Q: What does r²SCAN give for CsPbInBr<sub>5</sub>Cl (P1) (at 3 GPa)?
A: The volume is 30 Å^3/atom.

Task: estimate the PET-MAD-S 1.6 (machine-learned potential) result for Sr<sub>2</sub>PdLiAs<sub>2</sub> (P-6m2) (-1% uniaxial strain along [010]).
Answer: volume 24 Å^3/atom

Q: What does PBEsol give for Cd<sub>2</sub>ZnSe<sub>2</sub>Te (I-4m2)?
A: The volume is 28 Å^3/atom.

Q: What does SevenNet-0 (machine-learned potential) give for Nd3Pt2In3 (P-62m)?
A: The volume is 25 Å^3/atom.

Q: What does PBEsol give for AlB<sub>3</sub>As<sub>4</sub> (R3m) (+1% uniaxial strain along [1-100])?
A: The volume is 16 Å^3/atom.

Task: estimate the r²SCAN result for ZrAuSn (Pnma).
Answer: volume 21 Å^3/atom

Q: What does PET-OMat-S (machine-learned potential) give for Ti3Mo2C2N3 (R3m) (at 4 GPa)?
A: The volume is 10 Å^3/atom.

Q: What does rigid-ion Morse (force field) give for MgTiO<sub>3</sub> (R32) (R32 order with 12% unlike pairs)?
A: The volume is 11 Å^3/atom.
Experimentally, MgTiO3 (R-3) has a volume of 10.25 Å³/atom (diffraction).

Q: What does r²SCAN give for famatinite Cu3SbS4 (I-42m) (-1.6% uniaxial strain along [110])?
A: The volume is 19 Å^3/atom.
In the lab, unstrained Cu3SbS4 (I-42m) shows a volume of 19.55 Å³/atom (diffraction).

Q: What does r²SCAN give for HfSnO4 (P-4m2) (at 3 GPa)?
A: The volume is 11 Å^3/atom.

Q: What does MACE-MPA-0 (machine-learned potential) give for TiNi<sub>2</sub>B<sub>4</sub> (Immm)?
A: The volume is 8 Å^3/atom.

Task: estimate the rVV10 result for C<sub>4</sub>H<sub>2</sub>N<sub>2</sub>Te<sub>4</sub> (P2<sub>1</sub>/c) (at 4.5 GPa).
Answer: volume 16 Å^3/atom

Q: What does TM give for FeSi<sub>2</sub> (C2/m)?
A: The volume is 12 Å^3/atom.
When FeSi2 (P4/mmm) is measured, the volume is 12.88 Å³/atom (diffraction).

Task: estimate the PET-OMat-S (machine-learned potential) result for La<sub>3</sub>NiGa<sub>5</sub> (P-62m).
Answer: volume 22 Å^3/atom

Q: What does HSE06 give for ZrNiSi<sub>2</sub> (Cmcm)?
A: The volume is 14 Å^3/atom.

Task: estimate the r²SCAN result for LaY5Bi6 (C2/m) (-0.8% uniaxial strain along [100]).
Answer: volume 32 Å^3/atom

Task: estimate the PET-OMAD-S (machine-learned potential) result for Sc4GeSe3 (Pmmm).
Answer: volume 20 Å^3/atom

Task: estimate the WC result for Mg<sub>2</sub>RuH<sub>6</sub> (Fm-3m) (at 6 GPa).
Answer: volume 7 Å^3/atom

Q: What does r²SCAN give for MgSc2Fe (P4/mmm) (-1% biaxial strain in the (001) plane)?
A: The volume is 19 Å^3/atom.

Task: estimate the PET-OMat-S (machine-learned potential) result for CrPt<sub>2</sub>Ga (P4/mmm).
Answer: volume 15 Å^3/atom

Q: What does rev-vdW-DF2 give for Ti<sub>3</sub>Sn (Pm-3m) (+1.2% biaxial strain in the (110) plane)?
A: The volume is 18 Å^3/atom.

Task: estimate the EAM (force field) result for TiAlCu<sub>3</sub> (R-3m) (R-3m order with 37% unlike pairs).
Answer: volume 14 Å^3/atom

Task: estimate the PBEsol result for AgFe<sub>2</sub>SbTe<sub>4</sub> (Ama2) (remark: not the ground state).
Answer: volume 29 Å^3/atom

Q: What does SG4 give for Ba<sub>2</sub>Pb<sub>4</sub>HfO<sub>8</sub> (I4/mmm) (at 6 GPa)?
A: The volume is 17 Å^3/atom.